Compound	Symmetry	Theory	Remark	E_form [eV per atom]	experiment
LaScTa₂O₈	No. 8	RPBE	doubtful: it includes the strain energy of another functional's geometry	-2.99	-
Al₂B₂P₃N	No. 187	DFT (LDA)	doubtful: it includes the strain energy of another functional's geometry	0.24	-
TaN	P63/mmc	r2SCAN+rVV10	doubtful: it includes the strain energy of another functional's geometry	-1.15	TaN (phase not stated): formation enthalpy = -58.2 kcal/mol (298 K)
Cs2PbSnI4Br2	Pmmm	DFT (r2SCAN)	doubtful: it includes the strain energy of another functional's geometry	-1.33	-
Mg7Zn	P-6m2	PET-OMAD-S (machine-learned potential)	-	0.00	-
HfTaSi₄	No. 12	DFT (PBEsol)	-	-0.50	-
TiSnSe4	P2/m	DFT (PBEsol)	doubtful: it includes the strain energy of another functional's geometry	-0.68	-
Au3Cu	Pm-3m	PET-MAD-S 1.6 (machine-learned potential)	-	-0.01	Au3Cu (phase not stated): formation enthalpy = -16.1 kJ/mol, or -0.0417 eV/atom (298 K)
In6Al2Te7S	Amm2	rVV10	doubtful: it includes the strain energy of another functional's geometry	-0.36	-
YSc₇In₄N₁₂	No. 107	MACE-MPA-0+D3(BJ) (machine-learned potential)	-	-1.30	-
Cu2NiSn	Pmn21	DFT (PBE)	doubtful: it includes the strain energy of another functional's geometry	0.02	Cu2NiSn (alloy, Fm-3m): formation enthalpy = -56.39 kJ/mol, or -0.1461 eV/atom (298 K, tin solution drop calorimetry)
Cd₃HgTe₃S	No. 8	PBEsol+D3(BJ)	doubtful: it includes the strain energy of another functional's geometry	-0.27	-
CuInW₂O₈	No. 15	DFT (PBE)	doubtful: it includes the strain energy of another functional's geometry	-1.78	-
BaSrPI	R3m	DFT (LDA)	doubtful: it includes the strain energy of another functional's geometry	-1.60	-
Tl2TiF6	P-3m1	PET-MAD-S 1.6 (machine-learned potential)	-	-3.04	-
In₂Al₅Ga₃N₁₀	No. 6	MACE-MPA-0+D3(BJ) (machine-learned potential)	-	-0.66	-